{"compound": "WZ AlAs", "system": "under uniaxial strain of +2% in the [0001] direction, other dimensions fixed", "expt.": "unstrained AlAs (F-43m): band gap = 2.23 eV (4 K)", "method": "PBE0@PBE", "calculated VBM–CBM gap [eV]": 2.89}
{"compound": "Fe2PdAl2B2", "space_group": "Cmmm", "system": "under biaxial strain of -1.6% in the (001) plane", "method": "HISS", "calculated VBM–CBM gap [eV]": 0.00}
{"compound": "Fe3AlGe2", "space_group": "P6/mmm", "system": "spins alternating (0001) planes", "method": "PBEsol+SOC", "calculated VBM–CBM gap [eV]": 0.00}
{"compound": "Ca3ZnTaNbO9", "space_group": "P3m1", "method": "mTASK", "calculated VBM–CBM gap [eV]": 4.29}
{"compound": "Ti3Ru3IrPt2Sn3", "space_group": "Imm2", "method": "HSE", "calculated VBM–CBM gap [eV]": 0.00}
{"compound": "α-MoB", "expt.": "band gap = 0 eV (α, metallic, no gap)", "method": "vdW-DF2", "calculated VBM–CBM gap [eV]": 0.00}
{"compound": "PtB", "space_group": "I4/mmm", "system": "strained +1.8% in shear between [110] and [001]", "method": "GGA-PBEsol", "calculated VBM–CBM gap [eV]": 0.00}
{"compound": "MgCd3S4", "space_group": "P21/m", "method": "HSE", "calculated VBM–CBM gap [eV]": 1.59}
{"compound": "karrooite (MgTi2O5)", "space_group": "Cmcm", "system": "+1.8% shear strain between [010] and [100]", "expt.": "unstrained MgTi2O5 (Cmcm): band gap = 3.6 eV (298 K)", "method": "GGA-PBEsol", "calculated VBM–CBM gap [eV]": 2.82}
{"compound": "GaAlAs2", "space_group": "C2/m", "system": "at the lattice parameters of GaAlP2", "method": "B3LYP", "calculated VBM–CBM gap [eV]": 1.10}
{"compound": "B4P2BiSb", "space_group": "P3m1", "method": "HLE17", "remark": "doubtful: the gap is so narrow that the bands may be crossed or inverted", "calculated VBM–CBM gap [eV]": 0.12}
{"compound": "C2H8ClNOGe", "space_group": "P-1", "system": "at 1.5 GPa", "method": "r²SCAN", "calculated VBM–CBM gap [eV]": 4.33}
{"compound": "IrNO2F6", "space_group": "Cmmm", "method": "DFT-LDA", "calculated VBM–CBM gap [eV]": 0.00}
{"compound": "PdSi", "space_group": "P63/mmc", "system": "at 3 gigapascals", "expt.": "PdSi (B31, Pnma) at ambient pressure: band gap = 0 eV (a metal, no gap)", "method": "HSE12", "calculated VBM–CBM gap [eV]": 0.00}
{"compound": "Cu3NO4", "space_group": "P-3m1", "method": "HSE06+D3(BJ)", "calculated VBM–CBM gap [eV]": 1.39}
{"compound": "Ni5LiP", "space_group": "P4/mmm", "system": "under uniaxial strain of +4.5% in the [110] direction, other dimensions fixed", "method": "HSE", "remark": "doubtful: the cell isn't fully relaxed", "calculated VBM–CBM gap [eV]": 0.00}
{"compound": "ZrNbSi2Bi2", "space_group": "P4mm", "system": "uniaxially strained by -2.4% along [001]", "method": "vdW-DF-cx", "calculated VBM–CBM gap [eV]": 0.00}
{"compound": "Ta2Zr2S6TeSe", "space_group": "Cm", "method": "HSE", "calculated VBM–CBM gap [eV]": 0.00}
{"compound": "MnOsSi2", "space_group": "P21", "system": "at 3 gigapascals", "method": "mTASK", "calculated VBM–CBM gap [eV]": 0.00}
{"compound": "Rh3NiAl4", "space_group": "P4/mmm", "method": "MS1", "calculated VBM–CBM gap [eV]": 0.00}
{"compound": "LaSF", "space_group": "P4/nmm", "expt.": "band gap = 2.71 eV (powder, diffuse reflectance)", "method": "GW (G0W0 from PBE)", "calculated VBM–CBM gap [eV]": 2.67}
{"compound": "Ca3VN3", "space_group": "Cmcm", "method": "GW (G0W0 from HSE06)", "calculated VBM–CBM gap [eV]": 1.93}
{"compound": "brannerite-type ZnV2O6", "system": "under biaxial strain of -1.5% in the (010) plane", "expt.": "unstrained ZnV2O6 (C2/m): band gap = 2.09 eV (powder, diffuse reflectance)", "method": "r²SCAN0", "calculated VBM–CBM gap [eV]": 4.53}
{"compound": "BaTaO3", "space_group": "Pm-3m", "method": "DFT-LDA", "calculated VBM–CBM gap [eV]": 0.00}
{"compound": "Ga2Se3", "space_group": "P61", "expt.": "Ga2Se3 (β, Cc): band gap = 1.98 eV (300 K, indirect, optical absorption)", "method": "DFT-LDA", "calculated VBM–CBM gap [eV]": 0.79}
{"compound": "Fe3Ir2PdNi6", "space_group": "Pmm2", "system": "at the lattice parameters of Fe3Co2PdNi6", "method": "HSE", "calculated VBM–CBM gap [eV]": 0.00}
{"compound": "NaLiBeGeSe4", "space_group": "I-4", "system": "uniaxially strained by -0.5% along [001]", "method": "revTPSS", "calculated VBM–CBM gap [eV]": 2.18}
{"compound": "Zr5C4O", "space_group": "R-3m", "method": "r²SCAN+D3(BJ)-ATM", "calculated VBM–CBM gap [eV]": 0.00}
{"compound": "C7BrF4N", "space_group": "Pna21", "system": "at 1 gigapascals", "method": "HSE06+D3", "calculated VBM–CBM gap [eV]": 4.29}
{"compound": "WRuCoSi3", "space_group": "Pmm2", "method": "WC", "calculated VBM–CBM gap [eV]": 0.00}
{"compound": "NaBiTi2O6", "space_group": "C2/c", "expt.": "Na0.5Bi0.5TiO3 (alloy, R3c): optical gap = 3.03 eV (ceramic, direct-gap Tauc plot, UV-visible Tauc plot)", "method": "HSE", "calculated VBM–CBM gap [eV]": 4.66}
{"compound": "P", "space_group": "R-3m", "system": "at 2 gigapascals", "expt.": "P (black phosphorus, Cmce) at ambient pressure: band gap = 0.36 eV (powder, microwave conductivity)", "method": "DD-r²SCANH", "calculated VBM–CBM gap [eV]": 2.72}